CdGaLiSe$_4$Zn (space group No. 82), +0.75% biaxial strain parallel to (110) by hybrid DFT (HSE06) -> volume 24.9 A^3/atom
Cu$_4$GeHg$_2$SnTe$_8$ (space group No. 38) by DFT (PBEsol) -> volume 28.8 A^3/atom
Cr$_3$Ti$_4$ (space group No. 139) by DFT (PBEsol) -> volume 14.0 A^3/atom
Co$_2$Sb$_2$Zr (space group No. 164), external pressure of 6 GPa by vdW-DF3-opt2 -> volume 17.4 A^3/atom
GeLiLuPd (space group No. 216) by DFT (PBEsol) -> volume 16.1 A^3/atom
CsY2Br7 (space group Cmmm) by DFT-LDA -> volume 33.5 A^3/atom
hexagonal CdS by AM05 -> volume 25.0 A^3/atom; vs measured: volume 25.12 Å³/atom (diffraction)
N$_3$NbTi$_2$ (space group No. 71), -1% biaxial strain parallel to (010) by PET-MAD-S 1.6 (machine-learned potential) -> volume 9.8 A^3/atom
Mn$_2$Ta$_5$ (space group No. 12) by MACE-MPA-0 (machine-learned potential) -> volume 16.0 A^3/atom
Cd2Zn2Hg2S3Se3 (space group P1) by DFT (PBEsol) -> volume 24.7 A^3/atom
CdPb$_3$S$_2$Se$_2$ (space group No. 160), -0.75% biaxial strain parallel to (11$\bar{2}$0) by vdW-DF-cx -> volume 26.0 A^3/atom
C$_8$H$_{26}$Ga$_2$N$_4$ (space group No. 2) by r2SCAN+rVV10 -> volume 8.2 A^3/atom; vs measured: volume 9.65 Å³/atom (213 K, diffraction)
F$_6$Rb$_2$Tc (space group No. 164) by DFT (PBEsol) -> volume 16.1 A^3/atom; vs measured: volume 16.21 Å³/atom (200 K, diffraction)
MnNi$_2$ (space group No. 12) by DFT (PBEsol) -> volume 11.0 A^3/atom
Te (space group No. 152), uniaxial [0001] strain of +1.2% by hybrid DFT (HSE06) -> volume 36.1 A^3/atom; vs measured: unstrained Te (P3121): volume 33.99 Å³/atom (diffraction)
CdCuO$_2$ (space group No. 122) by DFT (PBEsol) -> volume 13.5 A^3/atom
N$_3$W$_2$Zr$_2$ (space group No. 12), uniaxial [100] strain of -1.6% by hybrid DFT (HSE06) -> volume 12.1 A^3/atom
Al$_6$CuNiRh$_4$ (space group No. 12) by hybrid DFT (HSE06) -> volume 13.0 A^3/atom
Pb$_5$S$_2$SeTe$_2$ (space group No. 107), external pressure of 1.5 GPa by DFT (r2SCAN) -> volume 30.1 A^3/atom
Al$_4$GaLa$_2$Si (space group No. 38) by hybrid DFT (HSE06) -> volume 21.4 A^3/atom
fcc Ar (space group Fm-3m) by DFT-LDA -> volume 29.8 A^3/atom
C10H8 (space group P21/c), at 1.5 GPa by r2SCAN+rVV10 -> volume 8.2 A^3/atom; vs measured: C10H8 (P21/c) at ambient pressure: volume 9.51 Å³/atom (293 K, diffraction)
LiNaS$_2$Zn (space group No. 119) by hybrid DFT (HSE06) -> volume 19.0 A^3/atom
C$_2$NTi$_3$ (space group No. 71) by DFT (r2SCAN) -> volume 9.9 A^3/atom
AgCl$_3$Co (space group No. 36) by PET-OMat-S+D3(BJ) (machine-learned potential) -> volume 23.4 A^3/atom
Cs$_2$Na$_2$Se$_4$Zr (space group No. 21) by optB88-vdW -> volume 36.2 A^3/atom
WRuCu (space group I4mm) by DFT (PBEsol) -> volume 13.6 A^3/atom
HNdS (space group No. 129) by SevenNet-0 (machine-learned potential) -> volume 17.4 A^3/atom
AlBa$_2$Zn (space group No. 44), -2.25% biaxial strain parallel to (100) by DFT (r2SCAN) -> volume 31.7 A^3/atom
Cd3Zn3Se5Te (space group P3m1), +0.8% biaxial strain in the (0001) plane by PET-MAD-S 1.6 (machine-learned potential) -> volume 27.0 A^3/atom
Ga$_2$SeY$_2$ (space group No. 166), -3% biaxial strain parallel to (0001) by PET-MAD-S 1.6 (machine-learned potential) -> volume 21.5 A^3/atom
GeS$_3$Sn (space group No. 162) by r2SCAN+rVV10 -> volume 22.9 A^3/atom; vs measured: GeS3Sn (P21/c): volume 24.47 Å³/atom (diffraction)